{"formula": "Ag2Cu5Al", "sg": "I4/mmm", "case": "on the lattice of Ag2Zn5Al", "xc": "hybrid DFT (HSE06)", "calculated band gap [eV]": 0.00}
{"formula": "RbCdSbBr3Cl3", "sg": "#1", "xc": "r2SCAN0+SOC", "calculated band gap [eV]": 4.53}
{"formula": "magnesium oxide", "sg": "#225", "case": "+1.2% (110) biaxial strain", "xc": "DD-r2SCANH", "calculated band gap [eV]": 8.20, "experiment": "unstrained MgO (magnesia, Fm-3m): band gap 7.8 eV"}
{"formula": "MgCu2SnSSe3", "sg": "#8", "xc": "hybrid DFT (HSE06)", "calculated band gap [eV]": 1.08}
{"formula": "CuZn2Al", "sg": "I-4m2", "xc": "hybrid DFT (HSE06)", "calculated band gap [eV]": 0.00}
{"formula": "Nb2MoCo", "sg": "#123", "case": "ε = +3.6% along [001], all other strain components zero", "xc": "PBEsol+DMFT", "calculated band gap [eV]": 0.00}
{"formula": "Y2Ag2Se3S", "sg": "#8", "case": "under an applied pressure of 2 GPa", "xc": "HISS", "calculated band gap [eV]": 2.97}
{"formula": "Rb2K2HgP2", "sg": "#166", "xc": "LDA (VWN)", "calculated band gap [eV]": 0.64}
{"formula": "InGaPSb", "sg": "Pmm2", "case": "+1.5% uniaxial strain along [100]", "xc": "hybrid DFT (HSE06)", "calculated band gap [eV]": 0.62}
{"formula": "CsK2LiCl4", "sg": "#65", "xc": "rev-vdW-DF2", "calculated band gap [eV]": 4.63}
{"formula": "PdP2O6", "sg": "Pmna", "case": "+1.5% uniaxial strain along [100]", "xc": "hybrid DFT (HSE06)", "calculated band gap [eV]": 3.99}
{"formula": "Ta2NbB4", "sg": "#71", "xc": "mBEEF", "calculated band gap [eV]": 0.00}
{"formula": "Hg2Cu3", "sg": "C2/m", "xc": "HISS", "calculated band gap [eV]": 0.00}
{"formula": "bct Si", "sg": "I4/mmm", "case": "+1.5% uniaxial strain along [001], other dimensions held", "xc": "hybrid DFT (HSE06)", "calculated band gap [eV]": 0.75, "experiment": "unstrained Si (diamond, Fd-3m): band gap 1.11 eV (298 K)"}
{"formula": "Rb2YBiS4", "sg": "#10", "case": "under an applied pressure of 4 GPa", "xc": "hybrid DFT (HSE06)", "calculated band gap [eV]": 2.79}
{"formula": "3R-tungsten disulfide", "case": "under an applied pressure of 2 GPa", "xc": "HSE06+D3(BJ)", "calculated band gap [eV]": 1.22, "experiment": "WS2 (3R, R3m) at ambient pressure: optical gap 2.07 eV"}
{"formula": "Sn3SeTe2", "sg": "#164", "case": "constrained to the Ge3SeTe2 lattice", "xc": "DFT (r2SCAN)", "calculated band gap [eV]": 0.00}
{"formula": "NaScSeTe", "sg": "#160", "xc": "rSCAN", "calculated band gap [eV]": 1.04}
{"formula": "cubic magnesium silicide", "case": "+2% (111) biaxial strain, out-of-plane dimension fixed", "xc": "r2SCAN0", "calculated band gap [eV]": 1.29, "experiment": "unstrained Mg2Si (Fm-3m): band gap 0.77 eV (extrapolated to 0 K)"}
{"formula": "Tl3AsSe3", "sg": "R3m", "xc": "HSE03", "calculated band gap [eV]": 1.28, "experiment": "band gap 1.3 eV"}
{"formula": "aluminum tantalate", "sg": "#109", "xc": "r2SCAN+D3(BJ)", "calculated band gap [eV]": 3.22}
{"formula": "Ba3NiO4", "sg": "#167", "xc": "GW (G0W0 from r2SCAN)", "calculated band gap [eV]": 2.76}
{"formula": "ScZr2MgN", "sg": "#123", "xc": "HISS", "calculated band gap [eV]": 0.00}
{"formula": "SnPbSi2Se6", "sg": "#149", "xc": "hybrid DFT (HSE06)", "calculated band gap [eV]": 0.63}